Calculated properties

Calculations on tetragonal WGeSi (I4mm) with PET-OMat-S (machine-learned potential) yield an isotropic shear modulus μ (Hill approximation) of 138.8 GPa, an E_Hill of 334.6 GPa, a C11 of 327.5 GPa, a C12 of 137.6 GPa, a C13 of 91.77 GPa and a C33 of 408.4 GPa.

Calculations on Mo5B6 (Cmmm) with GGA-PBE yield a N(E) within ~0.4 eV of EF of 0.393 states/eV per atom.

Calculations on tetragonal InLiCs2I6 (P4/mmm) with GGA-PBE yield a cell volume per atom of 42.7 A^3/atom.

Calculations on tetragonal SnRh2V (I4/mmm) ((001) biaxial strain, ε = -0.5%) with SCAN yield a N(E) within ~0.2 eV of EF of 0.700 states/eV per atom, an average band velocity magnitude at EF of 3.053 10⁵ m/s, an electron spin polarization in an energy window around EF of 58.05 %, a maximum local spin moment of 1.566 μB, a total energy per atom referenced to zero strain of 0.835 meV per atom and a mean biaxial stress (tension positive) of -1.461 GPa.

With GFN1-xTB (tight binding), we obtain for monoclinic Ga3AlN4 (Cm) a cell volume per atom of 12.8 A^3/atom.

Calculations on NaSb (P4/mmm) with MACE-MPA-0 (machine-learned potential) yield a bulk elastic modulus of 35 GPa.

With GGA-PBE, we obtain for tetragonal HgCdSe2 (P-4m2) ((001) biaxial strain, ε = +0.5%) a length of lattice vector a of 4.435 Å, a unit-cell parameter c of 6.169 Å, a mass per unit volume of 6.444 g/cm3, a mean NN distance of 2.695 Å, a min. Se–1NN distance of 2.689 Å and a largest Se–ligand distance in the first coordination shell of 2.714 Å.

With r²SCAN, we obtain for Si3CO8 (C2) a cell volume per atom of 11.5 A^3/atom.

Calculations on trigonal HgCd5Te6 (P3m1) with GGA-PBEsol yield a bulk elastic modulus of 41 GPa.

With r²SCAN, we obtain for tetragonal Th2SbPTe2 (P-4m2) (constrained to the Th2AsPTe2 lattice) a mean NN distance of 3.121 Å and an average distance from the Sb site to its 8 nearest neighbors of 3.069 Å.

With GGA-PBE, we obtain for orthorhombic TaFeS4 (Cmmm) ((001) biaxial strain, ε = -0.5%) a length of lattice vector a of 7.829 Å, a b of 8.123 Å, a unit-cell parameter c of 3.426 Å, a mass per unit volume of 5.564 g/cm3, a mean NN distance of 2.307 Å and a min. S–1NN distance of 2.240 Å.

Calculations on rhombohedral Mg2AsBr (R3m) with PET-OMat-S (machine-learned potential) (remark: without LO-TO splitting) yield a highest-frequency Γ mode without LO–TO splitting of 332 cm-1.

When unstrained YN (Fm-3m) is measured, the band gap is 1.5 eV. With GGA-PBE, we obtain for rock-salt YN (Fm-3m) (+0.8% uniaxial strain along [110]) a calculated electronic band gap of 0.20 eV.

Calculations on trigonal Zn2CaS2Se (P3m1) with PET-OMat-S+D3(BJ) (machine-learned potential) (remark: doubtful: the cell is unstable against strain in DFT) yield a C11 of 59.92 GPa, a C12 of 58.56 GPa, a C13 of 36.76 GPa, a C33 of 109.5 GPa and a C44 of -95.91 GPa.

With PET-OMAD-S (machine-learned potential), we obtain for NaLiSiH6 (F-43m) an isotropic shear modulus μ (Hill approximation) of 23.23 GPa, an E_Hill of 55.92 GPa, a C11 of 65.64 GPa, a C12 of 14.36 GPa, a C44 of 21.75 GPa and a VRH Poisson's ratio of 0.204.

Calculations on tetragonal Ni3Co3FeMn (P-4m2) with MEAM (force field) yield a cell volume per atom of 11.3 A^3/atom.

With GGA-PBEsol, we obtain for half-Heusler CoZrSb a static εr of 27.1.

Calculations on rhombohedral CrAgSeTe (R3m) (ε_biax = +3% in the (0001) plane, all other strains zero) with r²SCAN yield a total magnetic moment per atom of 0.75 Bohr magnetons per atom.

With PET-OMat-S (machine-learned potential), we obtain for Cu2CaGeTe4 (I-42m) (at 4 GPa) a cell volume per atom of 25.5 A^3/atom.

With MACE-MPA-0 (machine-learned potential), we obtain for AlGaO3 (R3c) (-1% biaxial strain in the (11-20) plane) a cell volume per atom of 9.2 A^3/atom.

With GGA-PBE, we obtain for cubic SrCl2 ((001) biaxial strain, ε = +1%) a directionally averaged hole effective mass (harmonic mean) of 1.105 m_0, a total energy per atom referenced to zero strain of 1.338 meV per atom and a mean biaxial stress (tension positive) of 0.727 GPa.

Calculations on cubic Ca3SrF8 (Pm-3m) with PBEsol+D3(BJ) yield a calculated Eg (direct) of 7.002 eV.

Calculations on rhombohedral Al2AsSb (R3m) ([11-20] axis strained by +2%, remaining dimensions unchanged) with r²SCAN yield a minimum optical phonon frequency ω_min at the Γ point (imaginary modes negative) of 65.03 cm-1.

Calculations on MnFeCo (I4mm) (+3.38% shear strain between [100] and [001]) with r²SCAN yield a total magnetic moment per atom of 2.51 Bohr magnetons per atom.

Calculations on orthorhombic BiLiI4 (Imma) (ε_biax = +1% in the (001) plane, all other strains zero) with GGA-PBE yield an electron effective mass m* of 0.41 m_0.

With TPSS, we obtain for a 2D slab of SiPH6F a directionally averaged hole effective mass (harmonic mean) of 3.465 m_0.

Calculations on Ag2CuSn (Pm) with LDA yield a N(E) within ~0.2 eV of EF of 0.267 states/eV per atom.

When SiO2 (P42/mnm) is measured, the optical gap is 8.75 eV (single crystal, 290 K, optical absorption threshold). Calculations on stishovite (SiO2) with GGA-PBE yield a calculated Eg (direct) of 5.490 eV.

Calculations on orthorhombic Au2Cs2Br3Cl3 (Fmm2) with GGA-PBE (remark: doubtful) yield a min. Au–1NN distance of 2.360 Å and a largest Au–ligand distance in the first coordination shell of 2.522 Å.

When CaF2 (Fm-3m) is measured, the smallest direct gap is 12.1 eV (far-UV reflectance). Calculations on fluorite CaF2 with GW (G0W0@PBE) yield a calculated Eg (direct) of 10.84 eV.

With GGA-PBE, we obtain for tetragonal Sn3PbBa2O9 (P4/mmm) an electron effective mass m* of 0.17 m_0.

With PET-OMat-S (machine-learned potential), we obtain for AuBiS2 (P3m1) a cell volume per atom of 28.6 A^3/atom.